At the DD-RSH-CAM level, Mg₂CdZnTe₄ (Pmm2, orthorhombic) shows a computed VBM–CBM gap of 2.64 eV.

In experiments on unstrained Sr2Ta2O7 (Cmcm), the band gap is 4.6 eV (powder). At the hybrid DFT (HSE06) level, strontium pyrotantalate (Cmc2₁, orthorhombic) (+1.5% strain along the [010] axis, no transverse cell relaxation) shows a computed VBM–CBM gap of 4.37 eV.

At the MVS level, Mg2Co2Ga3 (C2/m) shows a computed VBM–CBM gap of 0.00 eV.

Experiment gives SrCuO2 (Cmcm) an optical gap of 1.42 eV (roughly, for light polarised along the Cu–O chains, at 300 K, by optical absorption and photoreflectance, on a single crystal). According to hybrid DFT (HSE06), orthorhombic SrCuO₂ (uniaxial strain ε = -3.6% along [001]) has a computed VBM–CBM gap of 0.00 eV.

At the vdW-DF-C09 level, Sb8SeS5 (C2/m) (on the lattice of Bi8SeS5) shows a computed VBM–CBM gap of 0.00 eV.

At the hybrid DFT (HSE06) level, MoIr₂Co (Amm2, orthorhombic) shows a computed VBM–CBM gap of 0.00 eV.

At the hybrid DFT (HSE06) level, VSn₄S₁₀ (P3̄m1, trigonal) (remark: doubtful) shows a computed VBM–CBM gap of 0.44 eV.

According to DFT-PBEsol, ordered PdGe₀.₅Si₀.₅ (Pmc2₁, orthorhombic) has a computed VBM–CBM gap of 0.00 eV.

According to v2-sregTM, Sc₂Si₄O₁₁ (P1̄, triclinic) has a computed VBM–CBM gap of 4.39 eV.

At the SOGGA level, PdNiSn₄ (P4/mmm, tetragonal) (uniaxial strain ε = +2.25% along [001]) shows a computed VBM–CBM gap of 0.00 eV.

According to DFT-PBEsol, Na₂CdPb (Cmcm, orthorhombic) has a computed VBM–CBM gap of 0.00 eV.

At the hybrid DFT (HSE06) level, RuTeCl (P1̄, triclinic) (ordering with P1̄ symmetry, 54% of pairs unlike) (remark: doubtful: the cells may differ in a second way, such as a distortion that only some of them made, so their differences needn't come from the stated change) shows a computed VBM–CBM gap of 1.05 eV.